First-principles data

boehmite (AlO₂H) (Cmc2₁, orthorhombic) / r2SCAN+rVV10 / theoretical band gap of a free layer: 4.99 eV
RhSCl (P6₃mc, hexagonal) / mBJ / theoretical excess of the least direct gap over the band gap in mBJ: 0.32 eV
nitratine (NaNO₃) (R3̄c, rhombohedral) / PBE / volume: 13.2 Å³/atom; vs lab value: volume 12.69 Å³/atom (diffraction)
BaLaCuNiO5 (P4/mmm) / r2SCAN / volume: 13.0 Å³/atom
LuPdP (Pnma) / r2SCAN / net moment: 0.00 μB/atom
MnTaGe (Pnma, orthorhombic) / r2SCAN / energy of formation: -0.34 eV/atom
Ga₄MnP₅ (I4̄, tetragonal) / r2SCAN / net moment: 0.40 μB/atom
AuCsSb (Cmcm, orthorhombic) / r2SCAN / net moment: 0.00 μB/atom
ZnCuRbF₆ (Imma, orthorhombic) / r2SCAN / net moment: 0.00 μB/atom
LuCl₃ (R3̄, rhombohedral) / HSE06+D3 / net moment: 0.00 μB/atom
beta-KSiH₃ / r2SCAN / volume: 15.8 Å³/atom; vs lab value: volume 16.26 Å³/atom (diffraction)
Ti3CuN (Cmcm) / PBEsol / density: 5.75 g/cm³ / states at Fermi level: 0.79 per eV per atom